Computed values

Within HSE06, ScAgNiSn (F-43m) is found to have a mean atomic volume of 17.2 A^3/atom.
rhombohedral Cs2SnHgBr6 (R-3) (under biaxial strain of +2.4% in the (0001) plane) was studied in r2SCAN, where its mean atomic volume equals 37.7 A^3/atom.
Within MACE-MPA-0 (machine-learned potential), tetragonal In2Al2SbAs3 (P-4m2) (uniaxial strain ∥ [001]: +0.75%) is found to have a mean atomic volume of 27.7 A^3/atom.
Bi2S2Te (C2/m) (+1.5% uniaxial strain along [100]) was studied in rev-vdW-DF2, where its mean atomic volume equals 29.5 A^3/atom.
Within r2SCAN, monoclinic AgSn2Br5 (C2/c) is found to have a mean atomic volume of 30.7 A^3/atom.
Within PET-OMat-S (machine-learned potential), B2 ScZn is found to have a mean atomic volume of 18.9 A^3/atom. As measured, it has a volume of 18.80 Å³/atom (diffraction).
Within PBEsol, tetragonal tin carbide (P42/mnm) (uniaxial strain ∥ [001]: +1%) is found to have a mean atomic volume of 16.8 A^3/atom.
orthorhombic V2Rh3 (Immm) was studied in PBEsol, where its mean atomic volume equals 13.3 A^3/atom.
Within EAM (force field), monoclinic WAu5 (P2/m) (remark: doubtful: it relaxed to a cell whose proportions differ from the given one's by over 8%) is found to have a mean atomic volume of 17.3 A^3/atom.
Within PBEsol+D3(BJ), GaPSiTe (P3m1) (remark: doubtful: it relaxed to a cell whose proportions differ from the given one's by over 8%) is found to have a mean atomic volume of 22.4 A^3/atom.
trigonal Nb4S3Se5 (P3m1) (uniaxial strain ∥ [1-100]: -2.4%) was studied in rVV10, where its mean atomic volume equals 21.7 A^3/atom.
trigonal Ni2Cd3 (P-3m1) was studied in PET-OMat-S (machine-learned potential), where its mean atomic volume equals 17.9 A^3/atom.
BaLuCu2Ge2 (P-3m1) was studied in PBEsol, where its mean atomic volume equals 20.9 A^3/atom.
tetragonal Mg4ScAg (P4/mmm) was studied in AM05+SOC, where its mean atomic volume equals 21.0 A^3/atom.
Within PBEsol, Cu2HgGeS2Te2 (Fmm2) is found to have a mean atomic volume of 23.5 A^3/atom.
Within PBEsol, MoSi2C3 (Imm2) is found to have a mean atomic volume of 11.1 A^3/atom.
antiperovskite Ca3SnO (under biaxial strain of +1.5% in the (111) plane) was studied in rSCAN, where its mean atomic volume equals 23.0 A^3/atom. Measurements on unstrained Ca3SnO (Pm-3m) find a volume of 22.59 Å³/atom (diffraction).
Within mBEEF, rhombohedral LaHfP2 (R-3m) is found to have a mean atomic volume of 21.6 A^3/atom.
Within PBEsol, trigonal HfCo2ZnGe2 (P-3m1) is found to have a mean atomic volume of 13.8 A^3/atom.
Ga4AlAs2P3 (Imm2) was studied in PBEsol, where its mean atomic volume equals 21.1 A^3/atom.
tetragonal Fr2AgSbBr2Cl4 (I4/mmm) was studied in r2SCAN, where its mean atomic volume equals 32.8 A^3/atom.
Within OFR2, tetragonal Hg4LaCd (P4/mmm) is found to have a mean atomic volume of 24.3 A^3/atom.
rhombohedral ZnHgO2 (R-3m) was studied in PBEsol, where its mean atomic volume equals 13.3 A^3/atom.
SrSn4S5 (Immm) was studied in vdW-DF2, where its mean atomic volume equals 28.1 A^3/atom.